Calculated properties

When A15 V3Sn (Pm-3n) is calculated with r2SCAN, the cell volume per atom is 16 Å³/atom. Measurements on V3Sn (Pm-3n) find a volume of 15.39 Å³/atom (diffraction).
When Al5Co2 (P6_3/mmc) is calculated with PBE0, the Θ_D is 654 K. As measured, it has a Debye temperature of 601 K (single crystal, calorimetric, relaxation calorimetry).
When penroseite (NiSe2) is calculated with BLYP, the longitudinal sound velocity is 3.95 km s⁻¹, the transverse sound speed c_T is 2.14 km s⁻¹ and the Θ_D is 264 K. Experiment gives it a Debye temperature of 297 K (calorimetric).
We ran MS2 on MnBaF4 (Cmc2_1) and found that its calculated energy gap is 2.9 eV.
We ran RPA on Ti5Ge3 (P63/mcm) (on the r2SCAN structure) and found that its crystal cohesive energy is 5.04 eV atom⁻¹.
We ran HSEsol on pyrite-type SiAs2 (Pa-3) and found that its cell volume per atom is 18 Å³/atom. Experimentally, SiAs2 (Pa-3) has a volume of 18.21 Å³/atom (diffraction).
When tetragonal BiOCl is calculated with MS2, the calculated direct gap E_g^dir is 3.21 eV. As measured, BiOCl (P4/nmm) has a smallest direct gap of 3.5 eV (298 K, optical absorption).
When Sc5Ge3 (P6_3/mcm) is calculated with revTPSS, the cell volume per atom is 20 Å³/atom.
When Zn2Ca (Imma) is calculated with revPBE, the bulk modulus K is 40 GPa.
We ran B3LYP on Fe2LuO4 (R-3m) (remark: in its own antiferromagnetic order) and found that its magnetic moment per atom is 0.0 μ_B/atom. Experimentally, it has a saturation moment per atom of 0.4143 μB (charge-ordered layered rhombohedral-derived, magnetisation).
We ran r2SCAN on δ-VN and found that its a is 4.161 Å. As measured, it has a = 4.13 Å (B1 (rock-salt), approximate composition).
We ran rVV10 on RbSn2Br5 (I4/mcm) and found that its cell volume per atom is 32 Å³/atom.
We ran HSE06 on yellow-phase SnCsI3 and found that its cell volume per atom is 46 Å³/atom. When SnCsI3 (Pnma) is measured, the volume is 43.59 Å³/atom (300 K, diffraction).
When BeAl6O10 (P21/c) is calculated with rev-vdW-DF2, the formation energy is -3.2 eV atom⁻¹. Measurements on BeAl6O10 (phase not stated) find a formation enthalpy of -5619.1 kJ/mol (298 K).
When B2 AlNi (Pm-3m) is calculated with RPBE, the elastic stiffness constant C33 is 196 GPa, the elastic stiffness constant C44 is 112 GPa and the elastic stiffness constant C66 is 112 GPa. When it is measured, the C44 is 116 GPa.
We ran LDA on FeBaF4 (Cmc2_1) and found that its calculated energy gap is 0.0 eV.
When tetragonal KO2 (I4/mmm) is calculated with BEEF-vdW, the spin moment at the O site is 0.33 μ_B.
We ran r2SCAN+rVV10, corrected for spin-orbit coupling on ottemannite Sn2S3 (Pnma) and found that its calculated energy gap is 0.8 eV. Measurements on it find a band gap of 1.1 eV.
When Nb is calculated with r2SCAN+D3, the a is 3.282 Å. In the lab, it shows a = 3.301 Å (bcc, 298 K).
When α-Ta is calculated with OFR2, the longitudinal sound velocity is 4.17 km s⁻¹, the transverse sound speed c_T is 1.97 km s⁻¹ and the Θ_D is 252 K. When it is measured, the longitudinal speed of sound is 4100 m/s (bcc), the transverse speed of sound is 2.09 km/s and the Debye temperature is 240 K (bcc).
We ran PBE on Cr2MgO4 (Fd-3m) and found that its cell volume per atom is 11 Å³/atom. In experiments on Cr2MgO4 (Fd-3m), the volume is 10.32 Å³/atom (293 K, diffraction).
When AgIO3 (Pca2_1) is calculated with r2SCAN+D3, the formation energy is -0.3 eV atom⁻¹. As measured, it has a formation enthalpy of -171.21 kJ/mol.
We ran CAM-B3LYP on tetragonal BiOI (P4/nmm) (on the r2SCAN+rVV10 structure) and found that its calculated energy gap is 4.9 eV. In the lab, it shows a band gap of 1.8 eV.
We ran G0W0 from PBE on AlAs (on the r2SCAN structure) and found that its calculated energy gap is 2.3 eV. In the lab, it shows a band gap of 2.15 eV (300 K).